ilmenite-type NiTiO3 (0001), 13.6 Å thin film / MACE-MPA-0 (machine-learned potential) / surface energy per unit area: 1.88 J m⁻²
Cu2InScO4 (11-20) (space group P-3m1), 6.5 Å thin film / LDA / valence band maximum below the vacuum level: 4.94 eV
CoCdAs (100) (space group P4/nmm), 8.0 Å thin film / PBE (remark: doubtful: it includes the strain energy of another functional's geometry) / surface energy per unit area: 0.55 J m⁻²
ZrO2 (space group Pca2_1) / PBEsol / volume per atom: 11.2 Å^3/atom; vs experiment: volume 11.28 Å³/atom (diffraction)
InBPSb (space group P3m1) / PBEsol / ΔH_f: 0.15 eV per atom
GaN (space group Cmc2_1), O at the N position, +1.5% biaxial strain in the (11-20) plane, 1/16 doping / PBEsol (remark: doubtful: it includes the strain energy of another functional's geometry) / ΔE_sub: -1.02 eV
CaPbMo2O8 (space group I-4), neutral Cu in an interstitial position, 24-atom host supercell / RPBE / total magnetization of the cell: 0.999 μB / largest single-site spin moment (m_max): 0.505 μB
ZnSiN2 (space group R3m), (11-20) surface, 9.2 Å film / PBEsol / electron affinity: 4.26 eV
Cu3SnO4, nanosheet / PBEsol / theoretical E_g: 0.00 eV
HfTiMo2Si4 (space group Pm), neutral Hf antisite on the Ti site, 32-atom host supercell / vdW-DF-cx (remark: doubtful: the cells may differ in a second way, such as a distortion that only some of them made, so their differences needn't come from the stated change) / density of states within about 0.4 eV of the Fermi energy: 0.563 states/eV per atom
SrPd2As2 (space group I4/mmm), neutral Pd vacancy, 25-atom cell / TPSS / density of states within about 0.4 eV of the Fermi energy: 0.464 states/eV per atom
BaSrZrSnO6 (space group I-4) / PBE / ΔH_f: -2.78 eV per atom
orthorhombic GeSe, nanosheet, 1L / LDA / electron affinity: 3.94 eV; vs experiment: GeSe (Pnma): electron affinity 4.27 eV (ionisation energy less the band gap)
Si2N2O, (010) slab, around 8 Å in thickness / HSE06@PBE / electron affinity: 2.99 eV
Hf3Nb2Al3 (space group P6_3/mcm) / r²SCAN / density of states within about 0.4 eV of the Fermi energy: 0.647 states/eV per atom
NbNi3 (space group Pmmn) / r²SCAN / ΔH_f: -0.29 eV per atom; vs experiment: formation enthalpy -130 kJ/mol, or -0.33 eV per atom (give or take 0.049, by calorimetry)